Calculated properties

Crystal  Symmetry  Method  Result  expt.
half-Heusler MnPtSn  F-43m  r²SCAN0  length of lattice vector a 6.237 Å  a = 6.263 Å (diffraction)
hexagonal perovskite Ba3MgSb2O9  -  r²SCAN+D3  length of lattice vector a 5.834 Å; length of lattice vector c 14.404 Å  a = 5.844, c = 14.409 Å (diffraction)
lacunar spinel GaMo4S8  F-43m  HSE06+D3  length of lattice vector a 9.593 Å  a = 9.73 Å (single crystal, X-ray diffraction)
Gd(NO3)(OH)2  P21  revPBE+D3  length of lattice vector a 6.353 Å; unit cell dimension b 3.758 Å; length of lattice vector c 7.755 Å; ∠(a, c) 96.59 deg  -
Na3Li(SO4)2·6H2O  R3c  r²SCANh  length of lattice vector a 8.360 Å; length of lattice vector c 29.971 Å  a = 8.44, c = 30.19 Å
cubic perovskite CsSnCl3  -  LDA  length of lattice vector a 5.417 Å  a = 5.589 Å (powder XRD)
TlHgCl3  Pnma  revTPSS  length of lattice vector a 9.336 Å; unit cell dimension b 4.451 Å; length of lattice vector c 14.185 Å  a = 9.16, b = 4.355, c = 14.04 Å (powder X-ray diffraction, on the paper's own axes)
α-As2Te3  C2/m  LAK  length of lattice vector a 15.467 Å; unit cell dimension b 4.080 Å; length of lattice vector c 10.736 Å; ∠(a, c) 92.94 deg  a = 14.342, b = 4.016, c = 9.89 Å (300 K, powder X-ray diffraction, on the paper's own axes)
D022 TiAl3  I4/mmm  PBEsol  length of lattice vector a 3.816 Å; length of lattice vector c 8.553 Å  a = 3.854, c = 8.584 Å (DO22, powder diffraction)
wurtzite BeO  P63mc  MS2  length of lattice vector a 2.686 Å; length of lattice vector c 4.365 Å  a = 2.7, c = 4.39 Å (hexagonal)
orthorhombic PtGe  -  r²SCAN0  length of lattice vector a 5.736 Å; unit cell dimension b 3.666 Å; length of lattice vector c 6.089 Å  a = 5.732, b = 3.701, c = 6.088 Å (diffraction, on the paper's own axes)
santarosaite (CuB2O4)  -  r²SCANh  length of lattice vector a 11.457 Å; length of lattice vector c 5.612 Å  a = 11.497, c = 5.629 Å (single crystal, 298 K, single-crystal X-ray diffraction)
AlOCl  Pmmn  r²SCAN+D4  length of lattice vector a 3.141 Å; unit cell dimension b 3.612 Å; length of lattice vector c 7.846 Å  a = 3.61, b = 3.62, c = 7.67 Å (diffraction, on the paper's own axes)
D8₈ Mn5Si3  -  HSE06  length of lattice vector a 7.153 Å; length of lattice vector c 4.954 Å  a = 6.912, c = 4.812 Å
HfRh  Pm-3m  rev-vdW-DF2  length of lattice vector a 3.248 Å  a = 3.227 Å (CsCl type, X-ray diffraction)
β-K3AlF6  I4/m  vdW-DF2  length of lattice vector a 13.489 Å; length of lattice vector c 8.735 Å  -